Computed values

crystal	space group	system	theory	remark	result	lab value
CsMnBr3	P63/mmc	-1% biaxial strain in the (0001) plane	DFT-HSE06	not the ground state	calculated band gap 3.50 eV	-
CCl4	C2/c	at 8 GPa	HSE06+D3	-	calculated smallest direct gap 5.807 eV	-
Cu2MnGeS4	I-42m	-	SOGGA11	-	largest spin moment on one atom 4.212 μB	Cu2MnGeS4 (Pmn21): ordered moment = 4.3 μB (for Mn, neutron diffraction)
AgAl<sub>6</sub>Co<sub>5</sub>	Cmmm	-	DFT-HSE06	-	calculated band gap 0.00 eV	-
wolframite-type NiMoO4	P2/c	spins parallel	DFT (LDA)	-	volume 9.8 Å³/atom	-
InAlAsSb	P4/mmm	on the lattice of InGaAsSb	DFT-PBEsol	-	calculated band gap 0.00 eV	-
NaRbS<sub>2</sub>Zn	C2/c	-	DFT-HSE06	-	calculated smallest direct gap 3.419 eV	-
BaSr3Cd4Bi4S2	Amm2	at 1.5 GPa	DFT-r2SCAN	-	volume 31.1 Å³/atom	-
FeNi3	P4/mmm	-	DFT-r2SCAN	not the ground state	magnetic moment 0.17 μB/atom	FeNi3 (Cu3Au type, Pm-3m): saturation moment per atom = 1.2 μB (ordered, approximate)
Ag<sub>5</sub>Ni<sub>3</sub>	P2/m	-	DFT-PBEsol	-	lowest optical phonon at the zone centre (negative if imaginary) 57.46 cm⁻¹	-
AlB<sub>2</sub>Mn<sub>2</sub> MAB phase	-	-	DFT-r2SCAN	-	volume 8.9 Å³/atom	volume = 9.35 Å³/atom (diffraction)
EuGe<sub>2</sub>NiSn	I4mm	-	SevenNet-l3i5 (machine-learned potential)	without LO-TO splitting	highest zone-center phonon 242 cm-1	-
Mg<sub>3</sub>O<sub>6</sub>Y<sub>2</sub>	R3m	-	GW (G0W0@HSE06)	-	calculated smallest direct gap 4.355 eV	-
Co<sub>5</sub>FeZn<sub>2</sub>	I4/mmm	-	DFT (LDA)	-	magnetic moment 1.10 μB/atom	-
MgCdIn4Se8	R3m	-	DFT-HSE06	doubtful	hole mass (harmonic mean over directions) 0.665 m_e	-
AgCu<sub>2</sub>S<sub>8</sub>Sn<sub>3</sub>	R-3m	-	PET-OMat-S (machine-learned potential)	-	formation energy -0.31 eV/atom	-
Co<sub>3</sub>Ga<sub>2</sub>Mn	P-3m1	[1-100] axis strained uniaxially by +2.4%	MACE-MPA-0 (machine-learned potential)	-	energy relative to the unstrained cell 4.565 meV/atom; uniaxial stress, positive in tension 4.911 GPa	-
C<sub>6</sub>H<sub>3</sub>Cl<sub>3</sub>	C2/c	at a pressure of 3 GPa	DFT (LDA)	-	hole mass (harmonic mean over directions) 1.473 m_e	-
La<sub>2</sub>NbO<sub>8</sub>Ta	C2	-	SCAN	-	electron effective mass 2.86 m_e	-
AgScSrTe<sub>3</sub>	P2<sub>1</sub>/m	-	WC	-	formation energy -1.18 eV/atom	-
Al4PAsSb2	Cm	+3% uniaxial strain along [001]	DFT-HSE06	-	calculated band gap 1.39 eV	-
AlAu<sub>2</sub>GaSSe<sub>3</sub>	P1	-	DFT-PBEsol	-	hole mass (harmonic mean over directions) 0.354 m_e; shear modulus (Hill average) 15.64 GPa; Young's modulus (Hill average) 39.90 GPa; Poisson's ratio (Hill average) 0.276; longitudinal speed of sound in a polycrystal 2.694 km/s	-
Cs<sub>2</sub>S<sub>4</sub>ScY	P-3m1	-	SevenNet-l3i5 (machine-learned potential)	-	volume 27.8 Å³/atom	-
B<sub>6</sub>CrNb<sub>2</sub>	P6/mmm	-	r2SCAN+SOC	-	density of states within about 0.2 eV of the Fermi level 0.309 states/eV per atom; largest spin moment on one atom 2.353 μB; largest orbital moment on one atom, in size 0.003 μB	-
Ca<sub>2</sub>Rh<sub>3</sub>Zn	R-3m	under uniaxial strain of +2% in the [0001] direction, other dimensions fixed	DFT-r2SCAN	-	mean distance to the nearest neighbour 2.783 Å; shortest distance from Zn to its first shell of neighbours 2.634 Å; longest distance from Zn to its first shell of neighbours 2.634 Å	-
Al<sub>5</sub>Cu<sub>3</sub>IrPt	P4mm	-	BEEF-vdW	-	density of states within about 0.2 eV of the Fermi level 0.368 states/eV per atom	-
Al<sub>3</sub>GaO<sub>4</sub>	C2	-	DFT (LDA)	doubtful	electron effective mass 0.92 m_e	-
AlMnNi<sub>6</sub>	P4/mmm	lattice fixed to that of MnNi<sub>6</sub>In	DFT-PBEsol	-	density of states within about 0.2 eV of the Fermi level 0.931 states/eV per atom; spin polarisation near the Fermi level -25.37 %; largest spin moment on one atom 3.215 μB	-
C<sub>18</sub>H<sub>10</sub>Cl<sub>2</sub>P<sub>2</sub>O<sub>4</sub>	P2<sub>1</sub>/c	-	optB86b-vdW	-	density of states within about 0.4 eV of the Fermi level 0.076 states/eV per atom	-
HgF	I4/mmm	-	HSE12	-	calculated smallest direct gap 3.829 eV	-
Ag<sub>6</sub>AlY<sub>2</sub>	C2/m	-	SG4	-	formation energy -0.24 eV/atom	-
α-quartz GeO<sub>2</sub>	-	under uniaxial strain of -3% in the [0001] direction, other dimensions fixed	AM05	-	electron effective mass 0.42 m_e	-